First-principles data

[r²SCAN+U] Mg4VO5 in R-3m, rhombohedral: G = 129 GPa, elastic modulus (E) = 309 GPa
[Boltzmann equation in r²SCAN] ordered Ga0.2Al0.8Sb in Imm2, orthorhombic: r2SCAN BTE coherent share of κ_lat at 300 K = 0.43 %, lattice thermal conductivity anisotropy κ_max/κ_min at 300 K (r2SCAN) = 1.3, r2SCAN phonon thermal conductivity κ_ph in the direction of poorest heat conduction at 300 K = 32.91 W/(m·K), mode-averaged phonon linewidth normalized by frequency at 300 K with the r2SCAN meta-GGA = 0.3 %, mean κ_lat at T = 300 K obtained by solving the phonon Boltzmann equation with r2SCAN force constants = 37.83 W/(m·K)
[r²SCAN] AgCuCdSnSe4 in I-4, tetragonal: volume per atom = 26.2 Å³ per atom
[linear response in PBEsol] NbSiAs in P4/nmm, tetragonal: EPC constant λ = 0.18
[r²SCAN+rVV10] RbLiMnTe2 in I-4m2, tetragonal: density = 4.44 g/cm³, energy above the lowest-energy combination of other phases = -25 meV per atom, cohesive energy per atom = 3.24 eV per atom
[optB86b-vdW] Li3HoSb2 in P-3m1: formation energy = -0.85 eV per atom
[HSE] Ca6SnO8 in Fm-3m, cubic: magnetic moment = 0.00 μ_B/atom
[r²SCAN] (100)-oriented B2AsP surface in I-42d, tetragonal: ionization potential (IP) = 5.26 eV
[HSE] Tm2MoO6 in C2/c, monoclinic: κ_ph(300 K) along a from HSE06 Boltzmann transport calculations = 2.33 W/(m·K), lattice contribution to the thermal conductivity along b at 300 K (Boltzmann transport, HSE06 hybrid functional) = 2.08 W/(m·K), κ_L,c (300 K, BTE, HSE06) = 2.90 W/(m·K), phonon mean free path at which the normalized cumulative κ_L reaches 0.5 (BTE with HSE06, T = 300 K) = 22.1 nm, isotopically pure mean κ_L at 300 K (HSE06, BTE) = 2.48 W/(m·K), fractional four-phonon scattering rate Γ_4/Γ_tot of heat-carrying phonons at 300 K from the HSE06 Boltzmann transport equation (BTE) = 5.8 %
[r²SCAN] Ca4Ru6O19 in I23, cubic, treated as non-magnetic: density = 4.88 g/cm³, cohesive energy per atom = 5.12 eV per atom, total density of states (TDOS) at E_F = 0.697 per eV per atom
[an optimally tuned hybrid (PBE-based)] baddeleyite-type TaON: tuned percentage of short-range HF exchange = 15.4 %, spread of the Wannier function used for tuning = 1.90 Å²
[r²SCAN] Sc6SbSe5 in C2/m, monoclinic: ratio of the second-largest to the largest principal plasma energy = 0.99, α_sol (flat surface) = 48 %, luminous transmittance in daylight (10 nm film) = 70 %, plasmonic figure of merit −ε′/ε″ at 633 nm = 0.00, 633 nm reflectivity = 23 %, polarised reflectance contrast ΔR at 633 nm = 2 points
[GGA-PBEsol] Y2Fe2Si2C in C2/m: magnetic moment = 0.00 μ_B/atom
[r²SCAN] HfSiS in P4/nmm, tetragonal: volume per atom = 16.6 Å³ per atom; vs experiment: volume 16.52 Å³/atom (diffraction)
[G0W0 from r²SCAN] Ni4Ga3Si in R3: G0W0 electron lifetime at 2 eV = 10.3 fs, G0W0 electron inelastic mean free path at 2 eV = 6.1 nm, G0W0 electron inelastic mean free path at 5 eV = 2.7 nm, quasihole lifetime at 2 eV from one-shot GW = 10.2 fs, G0W0 hole inelastic mean free path at 2 eV = 0.8 nm
[r²SCAN] GdCo3ZnB in P6/mmm: max. atomic moment = 7.24 μ_B, spontaneous magnetization = 0.73 T, energy advantage of parallel spin alignment over the best alternative arrangement = -55 meV per magnetic atom
[GGA-PBEsol] HfAu in Pm-3m, (310) surface: electron work function = 4.18 eV
[the Bethe-Salpeter equation for an X-ray absorption spectrum (on r²SCAN's bands)] LiLuW2O8 in P2/c, monoclinic (remark: at one of O's 4 sites): O K-edge XANES first-peak cross section (BSE) = 1.80 Mb
[Boltzmann transport at a constant relaxation time (r²SCAN's bands fitted to HSE06's, with spin-orbit coupling)] Na2ZnSiTe4 in I-42m, tetragonal, temperature: 900, bands: hse06, doping: 19: S (n_e = 10¹⁹ cm⁻³, T = 900 K, constant τ) = -278 μV K⁻¹, conductivity effective mass m*_c for 10¹⁹ cm⁻³ n-type doping at 900 K = 0.31 mₑ, complexity factor at 900 K under 10¹⁹ cm⁻³ electron doping = 0.9, maximum n-type power factor at 900 K (τ = 10 fs) = 10.4 μW/(cm K²), peak thermoelectric power factor (PF) for electrons along the most favorable axis at 900 K with a constant relaxation time of 10 fs = 11.3 μW/(cm K²), peak σS² along the most favorable axis relative to σS² along the least favorable axis at equal n-type doping (900 K) = 1.1
[r²SCAN+rVV10] MgIn2S4 in P4122, tetragonal: formation energy = -1.05 eV per atom
[r²SCAN+U] ZnFeCrO4 spinel in Imma, orthorhombic: density = 5.34 g/cm³, energy above the lowest-energy combination of other phases = 0 meV per atom
[HSE06, on the structure from r²SCAN+rVV10, of the electrons alone, at long wavelengths] Hg3GeO4 in P1, triclinic: index of refraction calculated with HSE06 = 2.190, Δn (HSE06) = 0.482
[r²SCAN] Zn2SnGeN4 in I-4, tetragonal, temperature: 300: largest eigenvalue of κ_lat (r2SCAN, phonon BTE, T = 300 K) = 47.70 W/(m·K), average lattice thermal conductivity κ_L at 300 K without isotope scattering (Boltzmann transport equation, r2SCAN) = 50.68 W/(m·K), fractional four-phonon contribution to the inverse lifetime of heat-carrying phonons at 300 K from Boltzmann transport theory at the r2SCAN level = 3.7 %, thermal-conductivity-weighted median phonon mean free path at 300 K from r2SCAN BTE calculations = 281.7 nm, lattice thermal conductivity along the a axis at 300 K from the Boltzmann transport equation with r2SCAN = 46.29 W/(m·K), κ_ph(300 K) parallel to b from the Peierls–Boltzmann equation at the r²SCAN level = 46.29 W/(m·K)
[r²SCAN with the gap of HSE06, with independent particles] KCdGeAs2 in P-1, triclinic: largest principal refractive index at 1310 nm = 3.29